DFT results

Q: What does r2SCANh give for zinc-blende ZnS?
A: The magnetic moment is 0.00 μB/atom.

Q: What does r2SCAN+rVV10 give for Nd₄Bi₃Te (space group I4/mmm) (remark: 4f moments left out)?
A: The magnetic moment is 0.00 μB/atom.

Task: estimate the r2SCAN result for Ni₃Ga₂Al (space group P3̄m1).
Answer: bulk modulus 178 GPa

Task: estimate the r2SCAN result for a (101) slab of NiGa₁₆TiSn₆O₄₀ (space group P1) (spin polarisation off).
Answer: surface energy 1.07 J/m2

Task: estimate the HSE06 result for Ti16Ge8O47Se (space group P1).
Answer: volume 19.7 Å³/atom

Task: estimate the r2SCAN result for Li3Cu4O8 (space group P-1).
Answer: volume 10.3 Å³/atom

Task: estimate the r2SCAN result for Ta₄Pd (space group Fmmm).
Answer: magnetic moment 0.00 μB/atom

Q: What does r2SCAN give for Ta₂SiO₇ (space group C2/c)?
A: The formation energy is -3.03 eV/atom.

When PtS (P42/mmc) is measured, the density is 10.1 g/cm³ and the cohesive energy is 4.83 eV per atom.
Task: estimate the r2SCAN+rVV10 result for tetragonal PtS.
Answer: density 10.22 g/cm³ and cohesive energy 5.12 eV/atom

Task: estimate the HSE06 result for CaYAlGeO₆ (space group Pc).
Answer: volume 10.2 Å³/atom

Q: What does r2SCAN give for Li₄BaAl₆O₁₂ (space group I4̄3m)?
A: The formation energy is -2.86 eV/atom.

Experiment gives MgTe (P63mc) a volume of 33.00 Å³/atom (diffraction).
Task: estimate the HSE06 result for MgTe (space group Fm3̄m).
Answer: volume 26.1 Å³/atom

Q: What does HSE06 give for KNaAl₂Te₂S₂ (space group C2/c)?
A: The calculated band gap is 2.93 eV.

Task: estimate the r2SCAN result for the (001) surface of HfTaSi (space group I4/mmm).
Answer: surface energy 2.07 J/m2

Task: estimate the r2SCAN result for a (001) slab of AgCd₁₁Zn₄Te₁₅F (space group Cm).
Answer: surface energy 0.27 J/m2

Task: estimate the r2SCAN+U+rVV10 result for W₃Re₂O₁₆ (space group C2).
Answer: volume 14.2 Å³/atom